DFT results

- Sr2RuH6 in Fm-3m, +2% biaxial strain in the (001) plane: mBEEF strain energy 3.213 meV atom⁻¹, avg. in-plane stress (+ = tension) 2.257 GPa
- Nb4Ir4Ga2BiSb in I-4, no. 82: r²SCAN mean atomic volume 19.2 A^3/atom
- YHf2B6 in P6/mmm, no. 191: HSE06 electronic DOS in a window of about ±0.2 eV centered on the Fermi energy 0.137 states/eV per atom
- Zr2Ir3Cd2 in R-3m, no. 166, +1.2% uniaxial strain along [1-100]: HSEsol electronic DOS in a window of about ±0.2 eV centered on the Fermi energy 0.391 states/eV per atom, strain energy 1.526 meV atom⁻¹, σ (uniaxial, tension positive) 2.111 GPa
- LaHfNbO6 in P-31c, no. 163, +1% biaxial strain in the (0001) plane: r²SCAN+D3(BJ)-ATM mean atomic volume 14.3 A^3/atom
- Cd2HgZnS4 in R3m, no. 160: PBEsol (remark: without LO-TO splitting) highest optical phonon frequency at Γ 321 cm⁻¹
- In3GaAl2Sb6 in Pmm2: PBEsol E_form -0.08 eV/atom
- SrSc2TiO6 in P-3m1, no. 164: r²SCAN electron effective mass m* 2.22 mₑ
- HfAgCu in P4/nmm, no. 129: TPSS electronic DOS in a window of about ±0.2 eV centered on the Fermi energy 0.527 states/eV per atom
- Au2Pd2SnSb in I4mm, no. 107: SevenNet-l3i5 (machine-learned potential) (remark: without LO-TO splitting) highest optical phonon frequency at Γ 147 cm⁻¹
- MnS2 in P-3m1, no. 164: BEEF-vdW mean atomic volume 20.0 A^3/atom; vs lab value: MnS2 (Pa-3): volume = 18.76 Å³/atom (diffraction)
- Ag2PbO2 in C2/c, no. 15, +2.4% biaxial strain in the (010) plane, other dimensions held: PBEsol (remark: without LO-TO splitting) highest optical phonon frequency at Γ 467 cm⁻¹
- LaScPt2Zn in I-4m2, no. 119, +3% biaxial strain in the (001) plane, other dimensions held: PBEsol lowest optical phonon frequency at Γ (imaginary shown as negative) 61.89 cm⁻¹
- TaNb2V3Mn6 in Cmmm: AM05 (remark: doubtful: it includes the strain energy of another functional's geometry) E_form -0.20 eV/atom
- MnP-type NiSi in Pnma, +1.5% uniaxial strain along [010]: MACE-MPA-0 (machine-learned potential) strain energy 0.467 meV atom⁻¹, σ (uniaxial, tension positive) 0.816 GPa
- TiRu2RhAl2 in Cmmm, no. 65: r²SCAN a-axis lattice constant 4.276 Å, lattice parameter b 12.61 Å, unit-cell parameter c 3.036 Å, calculated density 8.256 g/cc, mean nearest-neighbour (NN) spacing 2.589 Å
- ZnGa2STe3 in P1, no. 1: r²SCAN mean electronic dielectric constant ε∞ 8.193, directionally averaged long-wavelength refractive index 2.862
- Ga5Al2P3Sb4 in R3m, at 6 GPa: PET-OMAD-S+D3(BJ) (machine-learned potential) (remark: without LO-TO splitting) highest optical phonon frequency at Γ 475 cm⁻¹
- Au3NbTe4 in P-43m, no. 215: SCAN (remark: doubtful: it includes the strain energy of another functional's geometry) E_form -0.38 eV/atom
- MgLa2 in C2/c, no. 15: PBEsol mean atomic volume 30.5 A^3/atom
- K2BaSrSb2 in P-4m2: SevenNet-l3i5 (machine-learned potential) mean atomic volume 46.0 A^3/atom
- Ga2O3 in Pbcn, no. 60, -2% uniaxial strain along [001]: HSE06 lowest optical phonon frequency at Γ (imaginary shown as negative) 137.3 cm⁻¹
- FrAu2CuSe2 in C2/m, -1% uniaxial strain along [010]: PBEsol mean atomic volume 30.6 A^3/atom
- BeHgS2 in I-42d, no. 122: mTASK hole effective mass (harmonic mean over directions) 0.703 mₑ
- BaInPdCd in R3m: LDA mean atomic volume 26.7 A^3/atom
- Sr8CoIrAu2 in I4/mmm, no. 139: LDA (remark: doubtful: it includes the strain energy of another functional's geometry) E_form -0.21 eV/atom
- SrCu3O4 in Cmmm, no. 65: r²SCAN (remark: doubtful) maximum site-projected spin moment 0.573 μ_B, electronic DOS in a window of about ±0.4 eV centered on the Fermi energy 0.357 states/eV per atom
- akimotoite (MgSiO3): r²SCAN (remark: without LO-TO splitting) highest optical phonon frequency at Γ 800 cm⁻¹; vs lab value: highest zone-centre phonon = 802 cm⁻¹ (powder, 293 K, Raman spectroscopy)
- ZrTiS4 in P-1, no. 2: r²SCAN average nearest-neighbor distance around Zr (CN = 7) 2.608 Å
- InGeGaTe3 in P3m1, no. 156: vdW-DF3-opt1 mean atomic volume 27.1 A^3/atom
- Ga5PAsSb3 in R3m, no. 160, +1.5% uniaxial strain along [11-20]: N12 theoretical bandgap 0.00 eV
- Fe2Co3Pt in P4mm: PBEsol (remark: doubtful: it relaxed to a cell whose proportions differ from the given one's by over 8%) B0 227 GPa